DFT results

WC-type NbN, at 4.5 GPa
functional: r²SCAN
average volume per atom: 10.7 A^3/atom
experimental value: NbN (P-6m2) at ambient pressure: volume = 10.44 Å³/atom (diffraction)

GaBP₂ [No. 156]
functional: GGA-PBE
calculated band gap: 0.33 eV

rock-salt BaO [Fm-3m]
functional: rigid-ion Morse (force field)
average volume per atom: 20.8 A^3/atom

PbSb₂O₆ [No. 162]
functional: PET-MAD-S 1.6 (machine-learned potential)
κl,avg (300 K): 5.067 W/m-K
in-plane (⊥ c) lattice thermal conductivity at 300 K: 6.425 W/m-K
κph ∥ c at 300 K: 2.353 W/m-K
average κL at 300 K (isotopically pure): 5.095 W/m-K

D022 NbAl₃ [No. 139], +2% uniaxial strain along [110]
functional: r²SCAN
remark: without LO-TO splitting
ω_max(Γ): 370 cm^-1

c-BN, -3% uniaxial strain along [110]
functional: non-SCC DFTB (tight binding)
calculated direct gap Eg,dir: 8.375 eV
experimental value: BN (hexagonal (layered), P63/mmc): smallest direct gap = 6.42 eV (film, 300 K, photocurrent excitation spectroscopy)

HfSiC₂ [No. 160]
functional: HSE
calculated direct gap Eg,dir: 2.111 eV

body-centered cubic V
functional: GGA-PBEsol
bulk modulus: 198 GPa
experimental value: bulk modulus = 158 GPa

SnSi₅ [No. 119], -1.5% biaxial strain in the (001) plane
functional: B3LYP
calculated band gap: 1.50 eV

K₂SnF₆ [No. 225]
functional: GGA-PBEsol
Hill shear modulus: 6.81 GPa
E_VRH: 18.04 GPa
C11: 26.50 GPa
C12: 12.37 GPa
C44: 6.65 GPa

InAlP₂ [No. 115], -2.4% uniaxial strain along [100]
functional: GFN1-xTB (tight binding)
energy difference ΔE with respect to the unstrained lattice: 3.643 meV/atom
uniaxial stress (+ tensile, − compressive): -2.087 GPa

diamond-cubic Ge [Fd-3m]
functional: GGA-PBEsol
empirical-model Hv: 7.259 GPa
longitudinal wave velocity of the polycrystalline aggregate: 4.991 km/s
polycrystalline transverse sound velocity: 3.016 km/s
Debye characteristic temperature from elastic data: 349.9 K
experimental value: Knoop hardness = 7.65 GPa, longitudinal speed of sound = 5400 m/s, or 5.4 km/s, transverse speed of sound = 3.1 km/s (293 K), Debye temperature = 374 K (compiled low-temperature limit)

YCo₃B₂ [No. 191]
functional: PET-OMAD-S (machine-learned potential)
Hill shear modulus: 109.7 GPa
E_VRH: 279.7 GPa
C11: 363.4 GPa
C12: 99.15 GPa
C13: 166.9 GPa
C33: 276.6 GPa

TiNbB [P3m1]
functional: GGA-PBEsol
theoretical density: 5.975 g/cm³
⟨dNN⟩: 2.216 Å
lattice parameter a: 3.149 Å
unit-cell edge length c: 4.907 Å
mean bond length between the B site and its 6 nearest neighbours: 2.218 Å

Y₂C [No. 166], at 6 GPa
functional: GGA-PBEsol
intrinsic resistivity at 300 K: 48.0 μΩ cm
experimental value: Y2C (R-3m) at ambient pressure: resistivity = 446 μΩ cm (293 K)

NiCu₂Ag [No. 123], on the lattice of NiCu2Zn
functional: LDA
near-Fermi-level density of states (DOS, window half-width ≈ 0.2 eV): 0.459 states/eV per atom
maximum local spin moment: 0.000 μB

AuCu3-type YPt₃, +2% biaxial strain in the (001) plane
functional: GGA-PBEsol
lowest zone-centre optic mode frequency (negative when imaginary): 107.5 cm^-1
phonon-limited basal-plane resistivity at 300 K: 16.17 μΩ cm
phonon resistivity ρph parallel to c at T = 300 K: 15.12 μΩ cm
electron-phonon mass enhancement parameter λ: 0.300
electron MFP at 300 K: 9.481 nm

3R-CaGe₂
functional: GGA-PBEsol
intrinsic resistivity at 300 K: 42.8 μΩ cm

K₄ICl₃ [No. 221]
functional: GGA-PBEsol
theoretical density: 2.355 g/cm³
⟨dNN⟩: 3.250 Å
lattice parameter a: 6.501 Å
average bond length from Cl to its 6 closest atoms: 3.250 Å
average bond length from I to its 6 closest atoms: 3.250 Å

PtCu₃ [No. 221], at 12 GPa
functional: PW91
average volume per atom: 12.2 A^3/atom

InAlO₃ [No. 160], -2.4% biaxial strain in the (0001) plane
functional: r²SCAN
remark: doubtful
directionally averaged hole effective mass (harmonic mean): 1.398 m_e

chalcopyrite LiGaSe₂
functional: PET-OMAD-S (machine-learned potential)
Hill shear modulus: 16.44 GPa
E_VRH: 43.01 GPa
C11: 52.06 GPa
C12: 24.48 GPa
C13: 33.15 GPa
C33: 52.29 GPa

Sc3PbS4 [Pm-3m]
functional: LDA
remark: doubtful: the cell and its end members may not have kept one structure
ΔH_mix relative to ScS (Fm-3m) and PbS (Fm-3m): 225.0 meV/atom

AlSb [F-43m], at 0.5 GPa
functional: PET-OMAD-S (machine-learned potential)
average volume per atom: 28.8 A^3/atom
experimental value: AlSb (F-43m) at ambient pressure: volume = 28.86 Å³/atom (diffraction)

PtS [No. 131], -0.75% uniaxial strain along [001]
functional: LDA
energy difference ΔE with respect to the unstrained lattice: 0.654 meV/atom
uniaxial stress (+ tensile, − compressive): -1.497 GPa

TiNbCAs [No. 123]
functional: r2SCAN+D3(BJ)
bulk modulus: 194 GPa

Hf₃VN₄ [No. 123]
functional: LDA
total magnetic moment per atom: 0.02 Bohr magnetons per atom

delafossite ScCuO₂ [No. 166], at 7.5 GPa
functional: GGA-PBEsol
remark: without LO-TO splitting
ω_max(Γ): 731 cm^-1

D022 TiAl₃, +1.5% biaxial strain in the (001) plane, other dimensions held
functional: SevenNet-l3i5 (machine-learned potential)
energy difference ΔE with respect to the unstrained lattice: 5.887 meV/atom
mean in-plane stress (negative in compression): 3.831 GPa

ZnO, +2% biaxial strain in the (0001) plane
functional: GGA-PBEsol
average volume per atom: 12.0 A^3/atom
experimental value: unstrained ZnO (P63mc): volume = 11.80 Å³/atom (diffraction)

GaAl3N4 [I-42m], -1.5% biaxial strain in the (100) plane
functional: GGA-PBE
remark: doubtful
electron effective mass: 0.39 m_e

NaPb [No. 123]
functional: PET-OMAD-S (machine-learned potential)
remark: without LO-TO splitting
ω_max(Γ): 155 cm^-1